{"formula": "Ni2SiO4", "sg": "Fd-3m", "case": "+2.4% biaxial strain in the (111) plane, other dimensions held", "xc": "PBEsol", "largest spin moment on one atom [μB]": 1.560, "mean in-plane stress, positive in tension [GPa]": 10.76, "measured": "Ni2SiO4 (Pnma): ordered moment = 2.08 μB (for Ni, the larger of two sites' moments, at 2 K, by neutron diffraction, on a powder)"}
{"formula": "CoCr3O7", "sg": "#148", "xc": "PBE+U", "largest spin moment on one atom [μB]": 2.750}
{"formula": "CdMnSe2", "sg": "Cm", "case": "+2.25% uniaxial strain along [001], other dimensions held", "xc": "PBEsol", "largest spin moment on one atom [μB]": 4.167, "energy relative to the unstrained cell [meV/atom]": 2.921, "uniaxial stress, positive in tension [GPa]": 1.660}
{"formula": "LiCoSnO4", "sg": "#74", "xc": "r2SCAN", "largest spin moment on one atom [μB]": 0.000}
{"formula": "infinite-layer SrFeO2", "sg": "#123", "case": "FM ordering", "xc": "HSE03", "largest spin moment on one atom [μB]": 3.650, "measured": "SrFeO2 (P4/mmm): ordered moment = 3.6 μB (for Fe, 10 K, neutron powder diffraction)"}
{"formula": "YCr4Al8", "sg": "#139", "xc": "PBE", "largest spin moment on one atom [μB]": 0.920}
{"formula": "SrFe2P4O14", "sg": "P-1", "case": "spins ferromagnetic", "xc": "PBEsol", "largest spin moment on one atom [μB]": 4.075}
{"formula": "FeOF", "sg": "#84", "xc": "r2SCAN", "largest spin moment on one atom [μB]": 4.050, "measured": "FeOF (P42/mnm): ordered moment = 4.8 μB (for Fe, 4.2 K)"}
{"formula": "Ba3Rh2MnO9", "sg": "P63/mmc", "xc": "r2SCAN", "largest spin moment on one atom [μB]": 3.940}
{"formula": "FeHfF7", "sg": "#11", "xc": "r2SCAN", "largest spin moment on one atom [μB]": 4.280}
{"formula": "GdErV2O8", "sg": "I-4m2", "xc": "PBE", "largest spin moment on one atom [μB]": 6.822}
{"formula": "Pb2CuTeO6", "sg": "I4/m", "case": "+2% biaxial strain in the (001) plane, other dimensions held", "xc": "HSE06", "largest spin moment on one atom [μB]": 0.774}